Simulation summary

Task: estimate the r2SCAN result for Sn₂BaO₅ (No. 119).
Answer: cell volume per atom 13.9 Å3/atom

Task: estimate the r²SCAN+U result for NiBa₂SeO₆ (No. 166).
Answer: cell volume per atom 13.1 Å3/atom

Q: What does r2SCAN give for Co₃V₅Y (No. 25)?
A: The cell volume per atom is 14.2 Å3/atom.

Task: estimate the r2SCAN result for Sr₅GeAs₂ (No. 14) (no spin).
Answer: cell volume per atom 34.5 Å3/atom

Task: estimate the r2SCAN result for Zn₂Cr₃N (No. 213).
Answer: cell volume per atom 12.0 Å3/atom

Q: What does r²SCAN+U give for V₂IrO₅ (No. 6)?
A: The cell volume per atom is 10.4 Å3/atom.

Q: What does r²SCAN+U give for Bi4Fe2O9 (P-421c)?
A: The cell volume per atom is 14.5 Å3/atom.

Q: What does r²SCAN+U give for WBiO₄ (No. 12)?
A: The cell volume per atom is 13.5 Å3/atom.

Q: What does r²SCAN+U give for CuMoO4 (Cmcm)?
A: The cell volume per atom is 12.8 Å3/atom.
As measured, CuMoO4 (P-1) has a volume of 12.68 Å³/atom (diffraction).

Task: estimate the r²SCAN+rVV10 result for Sn4As2Se (C2/m).
Answer: cell volume per atom 25.6 Å3/atom

Task: estimate the r²SCAN+rVV10 result for HgLiNaGe (No. 2).
Answer: cell volume per atom 24.3 Å3/atom

Task: estimate the r²SCAN+rVV10 result for PbGeTe₂ (No. 227).
Answer: cell volume per atom 30.1 Å3/atom